First-principles data

According to QSGW, Hf2Pt2GaBi (P-4m2, No. 115) has a calculated band gap of 0.84 eV. At the BEEF-vdW level, Ru2Ag2Co (R3m, No. 160) (spins parallel) shows a calculated band gap of 0.00 eV. At the DFT-HSE06 level, In4CaBi2 (C2/m) (on the lattice of Li4CaBi2) shows a calculated band gap of 0.00 eV. At the DFT-HSE06 level, ZrFeOs2B2 (Cmmm) (spins up-up-down) shows a calculated band gap of 0.00 eV. According to HSE12, chalcopyrite AgAlS2 (at 2 GPa) has a calculated band gap of 3.66 eV. In experiments on AgAlS2 (I-42d) at ambient pressure, the band gap is 3.13 eV (single crystal, room-temperature gap). At the r2SCAN+D3(BJ) level, C9H14I6N2O4 (P21, No. 4) shows a calculated band gap of 2.29 eV. At the DFT-r2SCAN level, FeSi2 (I4/mmm) shows a calculated band gap of 0.00 eV. Measurements on FeSi2 (Cmce) find a band gap of 0.87 eV (direct, optical absorption). According to DFT-HSE06, Hf2TiN (Cmmm, No. 65) (on the lattice of Hf2ZrN) has a calculated band gap of 0.00 eV. According to CAM-B3LYP, Mg2HgS2Te (Cm, No. 8) has a calculated band gap of 4.61 eV. According to DFT-HSE06, Zn6STe5 (P3m1, No. 156) has a calculated band gap of 1.44 eV. At the DFT (LDA) level, VPtSe2Te2 (P-6m2, No. 187) shows a calculated band gap of 0.00 eV. According to r2SCANh, C10H6S2 (P-1, No. 2) (at 1.5 GPa) has a calculated band gap of 3.12 eV. According to DFT-HSE06, CaGe4O4 (I41/amd, No. 141) has a calculated band gap of 1.17 eV. According to AM05, NiTi2Ge2 (C2/m, No. 12) has a calculated band gap of 0.00 eV. At the PBE0 level, Cu2ZnSiTe4 (Aem2, No. 39) shows a calculated band gap of 1.77 eV. As measured, Cu2ZnSiTe4 (tetragonal, I-42m) has a band gap of 1.47 eV. At the DFT-r2SCAN level, MoFe2Pt3 (P4/mmm, No. 123) (-2.4% biaxial strain in the (001) plane, other dimensions held) shows a calculated band gap of 0.00 eV. According to LDA+U, CuSiF6 (P-31c, No. 163) has a calculated band gap of 0.00 eV. According to vdW-DF3-opt2, Al5GaAs5Se (P1, No. 1) has a calculated band gap of 0.00 eV. According to TASK, Sc8ZrC6 (R-3, No. 148) (at 1.5 GPa) has a calculated band gap of 0.00 eV. At the DFT-HSE06 level, CoPt2Ni8 (C2/m, No. 12) (-1% biaxial strain in the (010) plane) shows a calculated band gap of 0.00 eV. According to DFT-HSE06, BaSrAu3Pb4As (Pmm2, No. 25) (on the lattice of BaSrAu3Al4As) has a calculated band gap of 0.00 eV. According to DFT-PBEsol, Pb3CdSe2Te2 (R-3m, No. 166) (+1.5% biaxial strain in the (11-20) plane, other dimensions held) has a calculated band gap of 0.53 eV. At the DFT-HSE06 level, V3WCo4Ge4 (Pm, No. 6) shows a calculated band gap of 0.00 eV. According to DFT-HSE06, TaNbPdSe6 (Cm) (on the lattice of TaNbPdS6) has a calculated band gap of 0.00 eV.